Si (Ia-3, no. 206) / DFT-r2SCAN (remark: without LO-TO splitting) / highest optical phonon frequency at Γ 457 1/cm [measured: Si (Fd-3m): highest zone-centre phonon = 520 cm⁻¹ (Raman scattering)]
GeSb₂Te₄ (R3m, no. 160), ε_[11-20] = +3%, uniaxial / r²SCAN+rVV10 / lowest zone-center optical phonon frequency (negative if imaginary) 33.64 1/cm
ordered K₀.₅Na₀.₅SnCl₃ (R3, no. 146) / DFT-PBEsol / θD from the mean sound velocity 110.9 K
TiTa₂W₃ (P4/mmm, no. 123) / DFT-r2SCAN / lattice parameter a 3.215 Å / c 9.590 Å / theoretical density 16.10 g/cm3 / mean nearest-neighbour (NN) spacing 2.775 Å
ordered Mg₀.₅Cd₀.₂₅Zn₀.₂₅Se₀.₂₅S₀.₇₅ (Cm, no. 8) / DFT-PBEsol / atomic volume 23.0 Å^3/atom
Zn₂Ga₂O₅ (R3m, no. 160) / AM05 / average electron effective mass 0.20 mₑ
Ba₂SnPbO₆ (C2/m, no. 12), ε_[100] = +1%, uniaxial / DFT-r2SCAN (remark: without LO-TO splitting) / highest optical phonon frequency at Γ 686 1/cm
PbSn₅Te₆ (C2/m, no. 12) / DFT-r2SCAN (remark: doubtful: the gap is so narrow that the bands may be inverted) / average electron effective mass 0.12 mₑ
Sb₂ScAlO₆ (R3m, no. 160), sheared by +0.75% between the [1-100] and [0001] axes / DFT-r2SCAN / mean nearest-neighbour (NN) spacing 1.955 Å / minimum first-shell distance around Sc 1.998 Å / longest Sc–neighbour distance in the first coordination sphere 2.268 Å
C49 ZrSi₂, uniaxial [100] strain of +3%, laterally clamped / DFT (LDA) / DOS near EF (about ±0.2 eV) 0.287 states/eV per atom
Al₂B₅N₆P (R3m, no. 160) / revTPSS / DOS near EF (about ±0.4 eV) 0.040 states/eV per atom
ordered Zn₀.₂₅Cd₀.₅Hg₀.₂₅S₀.₇₅Se₀.₂₅ (Pm, no. 6) / DFT-PBEsol / enthalpy of formation -0.54 eV/atom
In3BN2P2 (P-4m2) / AM05 / enthalpy of formation 0.07 eV/atom
beta-GaS (P6₃/mmc, no. 194), uniaxial [0001] strain of -2.25%, laterally clamped / DFT (LDA) / computed Eg^dir 1.328 eV [measured: unstrained GaS (P63/mmc): smallest direct gap = 2.79 eV (powder, diffuse reflectance)]
Ge₂Sn (Imm2, no. 44) / DFT-PBEsol / atomic volume 26.6 Å^3/atom
TiPtNi₂ (Cmcm, no. 63) / SOGGA11 / DOS near EF (about ±0.2 eV) 0.351 states/eV per atom
ordered In₀.₂Ga₀.₈Bi (I-4m2, no. 119) / SevenNet-l3i5 (machine-learned potential) / bulk modulus B 35 GPa
ordered Ba₃Sn₀.₅Ge₁.₅Pb (C2, no. 5) / DFT (LDA) (remark: doubtful: it includes the strain energy of another functional's geometry) / mixing energy relative to Ba₂SnGe and Ba₂PbGe in the Amm2 structure -0.024 meV/atom
TaSi2C3 (P63mc) / MACE-MPA-0 (machine-learned potential) / enthalpy of formation -0.05 eV/atom
ordered Cs₁.₅Rb₀.₅CuP (Pm, no. 6) / PET-MAD-S 1.6 (machine-learned potential) / atomic volume 31.8 Å^3/atom
Mg₂AgInSe₄ (I-42m, no. 121) / DFT-r2SCAN / lowest zone-center optical phonon frequency (negative if imaginary) 46.50 1/cm / average high-frequency dielectric constant 5.593 / directionally averaged long-wavelength refractive index 2.365
ordered Mg₀.₂Cd₀.₄Zn₀.₄O (Imm2, no. 44) / DFT-PBEsol / computed Eg^dir 0.327 eV
TaMoRuPt (Pmmm, no. 47) / DFT (LDA) / atomic volume 14.8 Å^3/atom
BaSrPb2Br8 (P-1) / r²SCAN+rVV10 / theoretical density 4.781 g/cm3 / mean nearest-neighbour (NN) spacing 3.051 Å / lattice parameter a 7.635 Å / lattice parameter b 7.648 Å / c 9.149 Å / avg. distance from Sr to its 6 NNs 3.056 Å